GGA-PBEsol gives NiPd3Au3In2 (space group #8) a speed of sound (longitudinal, polycrystalline) of 3.908 km s⁻¹, a transverse sound velocity vt of the polycrystalline aggregate of 1.577 km s⁻¹ and a θD from the mean sound velocity of 211.1 K.
r²SCAN gives Li2TlAsSe2S2 (space group #42) a speed of sound (longitudinal, polycrystalline) of 3.184 km s⁻¹, a transverse sound velocity vt of the polycrystalline aggregate of 1.719 km s⁻¹ and a θD from the mean sound velocity of 197.7 K.
GGA-PBEsol predicts that KTi3O6 (space group #11) has a speed of sound (longitudinal, polycrystalline) of 6.659 km s⁻¹, a transverse sound velocity vt of the polycrystalline aggregate of 3.654 km s⁻¹ and a θD from the mean sound velocity of 532.1 K.
GGA-PBEsol gives Ti4Fe2As3 (space group #38) a speed of sound (longitudinal, polycrystalline) of 6.178 km s⁻¹, a transverse sound velocity vt of the polycrystalline aggregate of 3.256 km s⁻¹ and a θD from the mean sound velocity of 450.3 K.
GGA-PBEsol predicts that Hf5ZrSi3 (space group #38) has a speed of sound (longitudinal, polycrystalline) of 4.963 km s⁻¹, a transverse sound velocity vt of the polycrystalline aggregate of 2.860 km s⁻¹ and a θD from the mean sound velocity of 356.8 K.
PET-OMat-S (machine-learned potential) gives Hf3AuN (space group #221) a speed of sound (longitudinal, polycrystalline) of 4.319 km s⁻¹, a transverse sound velocity vt of the polycrystalline aggregate of 2.270 km s⁻¹ and a θD from the mean sound velocity of 293.7 K.
GGA-PBEsol gives ordered KI0.75Cl0.25 (space group #221) a speed of sound (longitudinal, polycrystalline) of 2.759 km s⁻¹, a transverse sound velocity vt of the polycrystalline aggregate of 1.515 km s⁻¹ and a θD from the mean sound velocity of 147.0 K.
GGA-PBEsol predicts that ordered Hf0.5Zr0.5Si2 (space group #2) has a speed of sound (longitudinal, polycrystalline) of 6.449 km s⁻¹, a transverse sound velocity vt of the polycrystalline aggregate of 3.940 km s⁻¹ and a θD from the mean sound velocity of 513.2 K.
As measured, KCl (Fm-3m) has a longitudinal speed of sound of 3.946 km/s (rock salt, 298 K, Hill average from single-crystal elastic constants, ultrasonic pulse), a transverse speed of sound of 2.182 km/s (rock salt, 298 K, Hill average from single-crystal elastic constants, ultrasonic pulse) and a Debye temperature of 235 K (cubic). DFT-LDA gives rock-salt potassium chloride (space group #225) a speed of sound (longitudinal, polycrystalline) of 4.259 km s⁻¹, a transverse sound velocity vt of the polycrystalline aggregate of 2.313 km s⁻¹ and a θD from the mean sound velocity of 252.9 K.
In experiments on BaMn2Bi2 (ThCr2Si2-type tetragonal, I4/mmm), the Debye temperature is 165 K (single crystal, calorimetric, relaxation calorimetry). r²SCAN predicts that BaMn2Bi2 (space group #11) (remark: not the ground state) has a speed of sound (longitudinal, polycrystalline) of 2.955 km s⁻¹, a transverse sound velocity vt of the polycrystalline aggregate of 1.657 km s⁻¹ and a θD from the mean sound velocity of 177.0 K.
MACE-MPA-0 (machine-learned potential) gives MgMnRhPt (space group F-43m) a speed of sound (longitudinal, polycrystalline) of 4.602 km s⁻¹, a transverse sound velocity vt of the polycrystalline aggregate of 2.197 km s⁻¹ and a θD from the mean sound velocity of 299.2 K.
GGA-PBEsol predicts that Sr2Ni3Pd3Sn (space group #1) has a speed of sound (longitudinal, polycrystalline) of 4.157 km s⁻¹, a transverse sound velocity vt of the polycrystalline aggregate of 1.971 km s⁻¹ and a θD from the mean sound velocity of 251.9 K.
GGA-PBEsol gives Sc8Fe2InGa5 (space group I4/mmm) a speed of sound (longitudinal, polycrystalline) of 5.454 km s⁻¹, a transverse sound velocity vt of the polycrystalline aggregate of 3.088 km s⁻¹ and a θD from the mean sound velocity of 392.9 K.
PET-OMAD-S (machine-learned potential) gives ordered In0.25Al0.625Ga0.125P0.75Sb0.25 (space group #6) a speed of sound (longitudinal, polycrystalline) of 5.399 km s⁻¹, a transverse sound velocity vt of the polycrystalline aggregate of 2.908 km s⁻¹ and a θD from the mean sound velocity of 337.2 K.
GGA-PBEsol predicts that GaAl2As3 (space group Cmc21) has a speed of sound (longitudinal, polycrystalline) of 5.427 km s⁻¹, a transverse sound velocity vt of the polycrystalline aggregate of 3.041 km s⁻¹ and a θD from the mean sound velocity of 354.4 K.
GGA-PBEsol predicts that W2MoVO8 (space group #65) (remark: doubtful) has a speed of sound (longitudinal, polycrystalline) of 7.211 km s⁻¹, a transverse sound velocity vt of the polycrystalline aggregate of 3.880 km s⁻¹ and a θD from the mean sound velocity of 586.1 K.
HSE predicts that Nb2WSi3Ge3 (space group C2) has a speed of sound (longitudinal, polycrystalline) of 6.819 km s⁻¹, a transverse sound velocity vt of the polycrystalline aggregate of 4.218 km s⁻¹ and a θD from the mean sound velocity of 563.9 K.
PET-MAD-S 1.6 (machine-learned potential) predicts that Al3Ga2NP4 (space group #44) has a speed of sound (longitudinal, polycrystalline) of 7.161 km s⁻¹, a transverse sound velocity vt of the polycrystalline aggregate of 4.200 km s⁻¹ and a θD from the mean sound velocity of 527.6 K.
GGA-PBEsol predicts that Ru2Co3 (space group #71) has a speed of sound (longitudinal, polycrystalline) of 6.375 km s⁻¹, a transverse sound velocity vt of the polycrystalline aggregate of 3.556 km s⁻¹ and a θD from the mean sound velocity of 519.7 K.
PET-MAD-S 1.6 (machine-learned potential) gives Ga6AsN5 (space group P31m) a speed of sound (longitudinal, polycrystalline) of 6.749 km s⁻¹, a transverse sound velocity vt of the polycrystalline aggregate of 3.827 km s⁻¹ and a θD from the mean sound velocity of 540.6 K.
GGA-PBEsol gives Hf2WTiO8 (space group #35) a speed of sound (longitudinal, polycrystalline) of 6.518 km s⁻¹, a transverse sound velocity vt of the polycrystalline aggregate of 3.376 km s⁻¹ and a θD from the mean sound velocity of 496.2 K.
GGA-PBEsol predicts that CoNi2Cu (space group P4/mmm) has a speed of sound (longitudinal, polycrystalline) of 6.100 km s⁻¹, a transverse sound velocity vt of the polycrystalline aggregate of 3.281 km s⁻¹ and a θD from the mean sound velocity of 496.5 K.
GGA-PBEsol predicts that LaY2B6 (space group #166) has a speed of sound (longitudinal, polycrystalline) of 7.148 km s⁻¹, a transverse sound velocity vt of the polycrystalline aggregate of 4.396 km s⁻¹ and a θD from the mean sound velocity of 623.0 K.
GGA-PBEsol gives InAl2As3 (space group #9) a speed of sound (longitudinal, polycrystalline) of 5.036 km s⁻¹, a transverse sound velocity vt of the polycrystalline aggregate of 2.797 km s⁻¹ and a θD from the mean sound velocity of 319.7 K.
SevenNet-l3i5 (machine-learned potential) gives HfNiGe (space group F-43m) a speed of sound (longitudinal, polycrystalline) of 4.286 km s⁻¹, a transverse sound velocity vt of the polycrystalline aggregate of 1.920 km s⁻¹ and a θD from the mean sound velocity of 250.7 K.
GGA-PBEsol gives ordered Nb2MoSi0.5Ge1.5 (space group #38) a speed of sound (longitudinal, polycrystalline) of 6.417 km s⁻¹, a transverse sound velocity vt of the polycrystalline aggregate of 3.590 km s⁻¹ and a θD from the mean sound velocity of 475.0 K.
PET-MAD-S 1.6 (machine-learned potential) predicts that Sn5Si3C4Ge4 (space group Cm) has a speed of sound (longitudinal, polycrystalline) of 5.436 km s⁻¹, a transverse sound velocity vt of the polycrystalline aggregate of 3.094 km s⁻¹ and a θD from the mean sound velocity of 383.8 K.
GGA-PBEsol gives CsRbLi2Cd2Te4 (space group C222) a speed of sound (longitudinal, polycrystalline) of 2.674 km s⁻¹, a transverse sound velocity vt of the polycrystalline aggregate of 1.522 km s⁻¹ and a θD from the mean sound velocity of 158.8 K.
HSE predicts that Ta4Nb2Mo (space group Cmmm) has a speed of sound (longitudinal, polycrystalline) of 4.596 km s⁻¹, a transverse sound velocity vt of the polycrystalline aggregate of 2.053 km s⁻¹ and a θD from the mean sound velocity of 263.0 K.
PET-OMat-S (machine-learned potential) gives TiRhCoZn (space group #216) a speed of sound (longitudinal, polycrystalline) of 5.751 km s⁻¹, a transverse sound velocity vt of the polycrystalline aggregate of 2.983 km s⁻¹ and a θD from the mean sound velocity of 419.8 K.
SevenNet-l3i5 (machine-learned potential) gives Rh2CoAl (space group #225) a speed of sound (longitudinal, polycrystalline) of 5.482 km s⁻¹, a transverse sound velocity vt of the polycrystalline aggregate of 2.250 km s⁻¹ and a θD from the mean sound velocity of 319.0 K.
GGA-PBEsol gives ZrTiFe4Zn40 (space group F-43m) a speed of sound (longitudinal, polycrystalline) of 5.111 km s⁻¹, a transverse sound velocity vt of the polycrystalline aggregate of 2.901 km s⁻¹ and a θD from the mean sound velocity of 400.7 K.